Q: What does GGA-PBE give for Mg2Cu4SnSi (P-6m2) (1 + 1 superlattice)?
A: The formation energy is -0.04 eV/atom.

Q: What does DFT-LDA give for Mn2Fe2Pt2CoNi (Pc) (2 + 2 superlattice) (remark: doubtful: it includes the strain energy of another functional's geometry)?
A: The formation energy is 0.18 eV/atom.

Task: estimate the GGA-PBEsol result for Sr2N (R-3m, No. 166).
Answer: formation energy -0.64 eV/atom

Q: What does PET-OMat-S+D3(BJ) (machine-learned potential) give for an ultrathin sheet of GaTe?
A: The formation energy is -0.24 eV/atom.

Task: estimate the MACE-MPA-0 (machine-learned potential) result for Ca4AsPO (P4/mmm, No. 123) (2/2 superlattice).
Answer: formation energy -1.73 eV/atom

Task: estimate the MACE-MPA-0 (machine-learned potential) result for Co4Ru (C2/m, No. 12).
Answer: formation energy 0.12 eV/atom

Q: What does MACE-MPA-0 (machine-learned potential) give for a sheet of WSSe (remark: doubtful: it includes the strain energy of another functional's geometry)?
A: The formation energy is -0.69 eV/atom.

Q: What does GGA-PBE give for PtCs2C2 (P-3m1, No. 164) (remark: doubtful: it includes the strain energy of another functional's geometry)?
A: The formation energy is -0.19 eV/atom.

Q: What does GGA-PBE give for PdNi (P-3m1, No. 164) (4/4 superlattice)?
A: The formation energy is 0.09 eV/atom.

Q: What does GGA-PBE give for La4Sb2F4BrCl (Pmm2, No. 25) (2/2 superlattice)?
A: The formation energy is -2.64 eV/atom.

Task: estimate the GGA-PBE result for Hg2Mn6CN (P4/mmm, No. 123).
Answer: formation energy 0.00 eV/atom

Task: estimate the GGA-PBEsol result for AuAgSn2 (Pmma).
Answer: formation energy -0.11 eV/atom

As measured, PdSi (Pnma) has a formation enthalpy of -57.7 kJ/mol (298 K).
Q: What does GGA-PBE give for MnP-type PdSi (remark: doubtful: it includes the strain energy of another functional's geometry)?
A: The formation energy is -0.51 eV/atom.

Task: estimate the PET-MAD-S 1.6 (machine-learned potential) result for TaNbCN (P-6m2) (4 + 4 superlattice).
Answer: formation energy -0.86 eV/atom

Q: What does rVV10 give for an ultrathin sheet of GaInS2 (remark: doubtful: it includes the strain energy of another functional's geometry)?
A: The formation energy is -0.58 eV/atom.

Task: estimate the DFT-LDA result for an ultrathin sheet of Bi2Se2Te (remark: doubtful: it includes the strain energy of another functional's geometry).
Answer: formation energy -0.22 eV/atom

Q: What does SevenNet-l3i5+D3(BJ) (machine-learned potential) give for Sc2TaNbO8 (Cmmm) (1 + 1 superlattice)?
A: The formation energy is -3.09 eV/atom.

Task: estimate the revPBE result for WMoNi6 (P-6m2) (remark: doubtful: it includes the strain energy of another functional's geometry).
Answer: formation energy -0.04 eV/atom

Q: What does r2SCAN meta-GGA give for Rh2SiGe (P21/c) (2 + 2 superlattice)?
A: The formation energy is -0.71 eV/atom.

Q: What does PBE+D3(BJ) give for a sheet of GeScSbSe4?
A: The formation energy is -0.42 eV/atom.

Q: What does r2SCAN meta-GGA give for SnGeO4 (P-421m)?
A: The formation energy is -1.84 eV/atom.

In the lab, NaNbO3 (orthorhombic perovskite, Pbcm) shows a formation enthalpy of -1299 kJ/mol (powder, 298 K, oxide melt solution calorimetry with thermochemical cycle).
Q: What does r2SCAN meta-GGA give for NaNbO3 (Amm2)?
A: The formation energy is -2.78 eV/atom.

Q: What does r2SCAN meta-GGA give for GaPtHf2 (Pmmm, No. 47)?
A: The formation energy is -0.72 eV/atom.

Q: What does revPBE give for Ta4MoWCo2 (P4/mmm) (1 + 1 superlattice) (remark: doubtful: it includes the strain energy of another functional's geometry)?
A: The formation energy is -0.11 eV/atom.

Task: estimate the PET-OMAD-S (machine-learned potential) result for W2NbTaC2N2 (Pm, No. 6) (2/2 superlattice).
Answer: formation energy -0.75 eV/atom

Q: What does r2SCAN meta-GGA give for ZnPdHf2 (P4/mmm, No. 123) (remark: doubtful: it includes the strain energy of another functional's geometry)?
A: The formation energy is -0.41 eV/atom.

Q: What does GGA-PBEsol give for ZrHfCN (P3m1, No. 156) (remark: doubtful: it includes the strain energy of another functional's geometry)?
A: The formation energy is -1.33 eV/atom.

Task: estimate the PET-OMat-S (machine-learned potential) result for Fe2CoNiB4 (Pmm2) (1 + 1 superlattice).
Answer: formation energy -0.33 eV/atom

Task: estimate the GGA-PBE result for GaLi4BSb2 (R-3m, No. 166) (2/2 superlattice).
Answer: formation energy 0.01 eV/atom

Q: What does GGA-PBEsol give for BAlSb2 (P3m1, No. 156)?
A: The formation energy is 0.33 eV/atom.

Task: estimate the DFT-LDA result for HgZnSTe (P3m1, No. 156).
Answer: formation energy -0.35 eV/atom

Q: What does GGA-PBEsol give for Ni2RhRu (P3m1, No. 156)?
A: The formation energy is 0.10 eV/atom.